DFT results

formula & symmetry & system & expt. & functional & remark & result \\
\hline
rhombohedral magnesium hafnate & R3c & neutral V_Hf center, periodic cell with 40 atoms & - & DFT-PBEsol & - & theoretical largest eigenvalue gap in the neighborhood of the Fermi level 4.486 eV; theoretical HOMO-LUMO gap 0.000 eV \\
zinc-blende GaP & F-43m & - & band gap 2.26 eV (zinc blende, indirect) & HSE06@PBE & - & theoretical VBM–CBM gap 2.25 eV \\
TiMoSi₂ & - & (100)-cut slab, ca. 8 Å thick, in the ordered crystal's own setting, outermost Ti sites occupied by Ta & - & PBE+rVV10L & - & near-Fermi-level density of states (DOS, window half-width ≈ 0.2 eV) 0.599 states/eV per atom \\
monoclinic AlBN₂ & Cm & - & - & PET-MAD-S 1.6+D3(BJ) (machine-learned potential) & - & mixing enthalpy with respect to P63mc BN and P63mc AlN 346.8 meV atom⁻¹ \\
Ge3Si3N8 & Cc & - & - & DFT-PBE & - & a 8.079 Å; unit cell dimension b 13.93 Å; c-axis lattice parameter 5.825 Å; β angle of the conventional unit cell 90.63 deg \\
orthorhombic Ta₅Ge₃ & Fmmm & neutral V_Ta center (11-fold site), periodic cell with 32 atoms & - & DFT-r2SCAN & - & mean outward relaxation of the nearest neighbours around the defect -0.051 Å; maximum atomic displacement in the host lattice 0.299 Å \\
orthorhombic ordered W₀.₅Mo₀.₅Te₂ & Pmma & - & - & WC & - & theoretical minimum vertical band gap 0.764 eV \\
orthorhombic CdHg₂Te₃ (010) & Imm2 & 13.8 Å thin film & - & DFT-PBEsol & - & EA 4.46 eV \\
tetragonal dizinc titanate & - & Ga_Zn center (4-fold site), 1-in-8 replacement & - & PBEsol+U & doubtful & net spin magnetisation per cell 0.018 μB; maximum spin magnetic moment on a single atom 0.008 μB \\
orthorhombic ScIn₂N₃ & Cmc2₁ & - & - & DFT-PBE & - & average volume per atom 15.5 A^3/atom \\
orthorhombic ordered Ga₀.₆Al₀.₄As (100) & Imm2 & 8.1 Å thin film & Ga0.6Al0.4As (alloy, F-43m): band gap 1.92 eV (film, 296 K, band-edge photoluminescence peak energy, composition by AES) & PBEsol+D3(BJ) & - & theoretical minimum vertical band gap 1.081 eV \\
CdCl2-type NiCl2 & R-3m & sheet, 4 layers & - & rev-vdW-DF2 & - & EA 5.79 eV \\
ThSi & Pnma & La substituting for Th, 1 in 16 & - & DFT-r2SCAN & - & near-Fermi-level density of states (DOS, window half-width ≈ 0.4 eV) 0.672 states/eV per atom \\
orthorhombic TiFeB₂ (100) & Pmn2₁ & 4.5 Å thin film & - & DFT-PBE & not the ground state & near-Fermi-level density of states (DOS, window half-width ≈ 0.2 eV) 0.663 states/eV per atom; electron spin polarization in an energy window around E_F 11.52 %; maximum spin magnetic moment on a single atom 1.514 μB \\
trigonal HfSeTe & P3m1 & free-standing 2D crystal, N = 5 layers & - & SCAN & - & theoretical VBM–CBM gap 0.00 eV \\
Pt2GeSi & Pmn21 & - & - & rev-vdW-DF2 & doubtful: it includes the strain energy of another functional's geometry & ΔH_f -0.55 eV per atom \\
tetragonal CaMgF₄ & I4₁md & Au_Ca center, 1-in-4 replacement & - & DFT-PBE & - & theoretical largest eigenvalue gap in the neighborhood of the Fermi level 2.328 eV; theoretical HOMO-LUMO gap 0.583 eV \\
tetragonal ordered Ba₀.₅Sr₀.₅Si₂ & I4̄m2 & neutral V_Si center (site 1 of 2), periodic cell with 30 atoms & - & vdW-DF2 & - & near-Fermi-level density of states (DOS, window half-width ≈ 0.4 eV) 0.344 states/eV per atom \\
Ta5VC6 & P-3m1 & W substituting for Ta (site 3 of 3), 20% W & - & DFT-r2SCAN & - & near-Fermi-level density of states (DOS, window half-width ≈ 0.4 eV) 0.384 states/eV per atom \\
rhombohedral YSc₂In₂N₅ & R3m & neutral Y_Sc center (site 2 of 2), periodic cell with 30 atoms & - & DFT-r2SCAN & - & mean outward relaxation of the nearest neighbours around the defect 0.067 Å; maximum atomic displacement in the host lattice 0.075 Å \\
rhombohedral KO₃Br & R3m & - & a = 6.01, c = 8.162 Å (295 K, powder X-ray diffraction) & DFT-r2SCAN & - & a 5.956 Å \\
tetragonal Ir₃Rh (100) & I4/mmm & 5.7 Å thin film & - & DFT-PBEsol & - & surface formation energy 3.19 J/m² \\
rhombohedral Ga₄C₃ & R3̄m & - & - & PET-OMAD-S (machine-learned potential) & - & compression modulus 140 GPa \\
monoclinic ordered Sn₀.₂₅Si₀.₂₅Ge₀.₅ (100) & C2/m & H-capped slab of thickness 13.7 Å & - & DFT-PBE & - & EA 4.25 eV \\
orthorhombic MnFeNi₂ & Pmmm & - & - & DFT-PBEsol & - & near-Fermi-level density of states (DOS, window half-width ≈ 0.4 eV) 0.961 states/eV per atom; maximum spin magnetic moment on a single atom 2.739 μB \\
B2 RhAl & Pm-3m & - & - & DFT-PBE & - & near-Fermi-level density of states (DOS, window half-width ≈ 0.2 eV) 0.287 states/eV per atom; average band velocity magnitude at E_F 5.500 10⁵ m/s \\
orthorhombic TiGeO₄ (010) & Cmmm & 12.9 Å thin film & - & DFT-PBEsol & - & ionization potential (IP) 7.79 eV \\
LuScTi2O7 & C2 & V substituting for Ti, 25% V & - & TPSS & - & net spin magnetisation per cell 1 μB; maximum spin magnetic moment on a single atom 0.872 μB \\
monoclinic sodium cuprate(III) & C2/m & (010) surface, 4.2 Å thin film & - & WC & - & EA 4.58 eV \\
monoclinic ZrCS (010) & C2/m & 3.6 Å thin film & - & DFT-PBE & - & workfunction 4.70 eV \\
trigonal CdHg₅S₅Se & P3m1 & - & - & MACE-MPA-0 (machine-learned potential) & - & G_H 13.97 GPa; VRH-averaged elastic modulus E 38.06 GPa; elastic constant C11 64.91 GPa; elastic constant C12 38.84 GPa; elastic constant C13 32.09 GPa; elastic constant C33 79.84 GPa \\
trigonal VPt₃Se₈ & P3̄m1 & free-standing 2D crystal, number of layers: 1 & - & PBE+D3(BJ) & - & mean distance to the closest neighbouring atom 2.515 Å; z_max − z_min of the atomic positions 2.823 Å; a 7.262 Å \\